Simulation summary

cinnabar CdTe; HSE06+D3; computed least direct gap 1.25 eV; density 6.73 g/cm³ [expt.: CdTe (cubic, F-43m): density = 5.86 g/cm³; CdTe (sphalerite, F-43m): band gap = 1.5 eV (at Γ)]
RaSnO3 (space group Pm-3m); HSE06; computed least direct gap 2.35 eV
LaPO4 (space group P21/c); HSE06; computed least direct gap 7.61 eV; computed band gap with spin-orbit coupling 7.49 eV [expt.: optical gap = 8.0 eV (host exciton creation energy near 10 K), band gap = 8.7 eV]
CsLaTh2O6 (space group P21/m); HSE06; computed least direct gap 4.59 eV; computed band gap with spin-orbit coupling 4.35 eV; density 7.94 g/cm³; energy above competing phases 18 meV/atom
InAlP2 (space group Pmn21); HSE06; computed least direct gap 2.09 eV; density 3.69 g/cm³; energy above competing phases 12 meV/atom [expt.: Al0.5In0.5P (alloy, F-43m): smallest direct gap = 2.61 eV (film, 6e+17 carriers per cm³, p-type cladding layer in laser structure, photoreflectance)]
GaRe3N6 (space group P6_322); HSE06; computed least direct gap 0.98 eV; computed band gap with spin-orbit coupling 0.95 eV
LaGaAs2 (space group Pnma); HSE06; computed least direct gap 0.67 eV; computed band gap with spin-orbit coupling 0.51 eV; density 5.98 g/cm³; energy above competing phases 166 meV/atom
Sn2Nb2O7 (space group Iba2); r²SCAN; computed least direct gap 1.61 eV